Cs2SeI4 (I4/mmm) by HSE06 (remark: without LO-TO splitting) => highest-frequency Γ mode without LO–TO splitting 138 cm⁻¹
GaAl3N4 (P-43m) by r2SCAN (remark: without LO-TO splitting) => highest-frequency Γ mode without LO–TO splitting 726 cm⁻¹
GaInSSe (R3m) by PBEsol (remark: without LO-TO splitting) => highest-frequency Γ mode without LO–TO splitting 223 cm⁻¹
4H-germanium, uniaxially strained by -2.4% along [11-20] by SG4 (remark: without LO-TO splitting) => highest-frequency Γ mode without LO–TO splitting 292 cm⁻¹; vs measured: unstrained Ge (diamond, Fd-3m): highest zone-centre phonon = 300.7 cm⁻¹ (single crystal, 298 K, Raman scattering)
Mo2GaC MAX phase (P63/mmc), (0001) in-plane biaxial strain of +1% by MACE-MPA-0 (machine-learned potential) (remark: without LO-TO splitting) => highest-frequency Γ mode without LO–TO splitting 380 cm⁻¹
TaAl (P-6m2) by LDA (remark: without LO-TO splitting) => highest-frequency Γ mode without LO–TO splitting 338 cm⁻¹
Sc2InC (R-3m) by HSE06 (remark: without LO-TO splitting) => highest-frequency Γ mode without LO–TO splitting 522 cm⁻¹
ordered ZnSe0.5Te0.5 (P4/mmm) by PBEsol (remark: without LO-TO splitting) => highest-frequency Γ mode without LO–TO splitting 158 cm⁻¹
La2CuAsS5 (Ima2), keeping the La2CuSbS5 lattice by PET-OMat-S (machine-learned potential) (remark: without LO-TO splitting) => highest-frequency Γ mode without LO–TO splitting 363 cm⁻¹
CaAl2B2O7 (R32) by MACE-MPA-0 (machine-learned potential) (remark: without LO-TO splitting) => highest-frequency Γ mode without LO–TO splitting 1237 cm⁻¹
ZnIn2HfO6 (R3), on the lattice of ZnIn2GeO6 by r2SCAN (remark: without LO-TO splitting) => highest-frequency Γ mode without LO–TO splitting 738 cm⁻¹
Sc2CuPd (Fm-3m) by PBEsol (remark: without LO-TO splitting) => highest-frequency Γ mode without LO–TO splitting 242 cm⁻¹
Pt2Si (I4/mmm), -2.4% biaxial strain in the (100) plane by PBEsol (remark: without LO-TO splitting) => highest-frequency Γ mode without LO–TO splitting 369 cm⁻¹
Mg3Rh2Au (Cmmm) by PET-OMat-S (machine-learned potential) (remark: without LO-TO splitting) => highest-frequency Γ mode without LO–TO splitting 300 cm⁻¹
Sc3N2S (Immm) by r2SCAN (remark: without LO-TO splitting) => highest-frequency Γ mode without LO–TO splitting 497 cm⁻¹
La6Cu2SiGeSe14 (P3) by r2SCAN (remark: without LO-TO splitting) => highest-frequency Γ mode without LO–TO splitting 435 cm⁻¹
Er2SbSe (R-3m) by PET-OMat-S (machine-learned potential) (remark: without LO-TO splitting) => highest-frequency Γ mode without LO–TO splitting 160 cm⁻¹
ordered Mg0.5Cd0.5Sc4Zr (I4/mmm), (110) in-plane biaxial strain of +1.6% by PET-OMat-S (machine-learned potential) (remark: without LO-TO splitting) => highest-frequency Γ mode without LO–TO splitting 235 cm⁻¹
cobalt metavanadate (C2/m) by PBEsol (remark: without LO-TO splitting) => highest-frequency Γ mode without LO–TO splitting 922 cm⁻¹
Bi2S2Te (I4/mmm) by SG4 (remark: without LO-TO splitting) => highest-frequency Γ mode without LO–TO splitting 291 cm⁻¹
Al5C3N (P63mc), +3% biaxial (10-10) strain at constant perpendicular cell length by r2SCAN (remark: without LO-TO splitting) => highest-frequency Γ mode without LO–TO splitting 821 cm⁻¹; vs measured: unstrained Al5C3N (P63mc): highest zone-centre phonon = 855 cm⁻¹ (powder, Raman backscattering)
α-magnesium chloride (R-3m), [1-100]–[11-20] shear strain: +3.6% by rVV10 (remark: without LO-TO splitting) => highest-frequency Γ mode without LO–TO splitting 336 cm⁻¹
Pd3Ag2AuO6 (P2/m) by SevenNet-0 (machine-learned potential) (remark: without LO-TO splitting) => highest-frequency Γ mode without LO–TO splitting 501 cm⁻¹
TiCoSi (P4/nmm), P = 10 GPa by PBEsol (remark: without LO-TO splitting) => highest-frequency Γ mode without LO–TO splitting 462 cm⁻¹
BeCdSn2P4 (I-4) by r2SCAN (remark: without LO-TO splitting) => highest-frequency Γ mode without LO–TO splitting 518 cm⁻¹
Mg2H2O3 (P-3m1), uniaxially strained by -1% along [11-20] by rVV10 (remark: without LO-TO splitting) => highest-frequency Γ mode without LO–TO splitting 3739 cm⁻¹
CaGe4O9 (C2) by PBEsol (remark: without LO-TO splitting) => highest-frequency Γ mode without LO–TO splitting 864 cm⁻¹
MgO2 (Pa-3) by PBEsol+D3 (remark: without LO-TO splitting) => highest-frequency Γ mode without LO–TO splitting 897 cm⁻¹
MgSiAsP (I212121) by MACE-MPA-0 (machine-learned potential) (remark: without LO-TO splitting) => highest-frequency Γ mode without LO–TO splitting 426 cm⁻¹
Ba3As2P (P-62m) by PBEsol (remark: without LO-TO splitting) => highest-frequency Γ mode without LO–TO splitting 416 cm⁻¹
L10 CoPt (P4/mmm), uniaxially strained by -2.4% along [110] by r2SCAN (remark: without LO-TO splitting) => highest-frequency Γ mode without LO–TO splitting 218 cm⁻¹
GaBNAs (P-6m2), at 1 GPa by r2SCAN+D3(BJ) (remark: without LO-TO splitting) => highest-frequency Γ mode without LO–TO splitting 946 cm⁻¹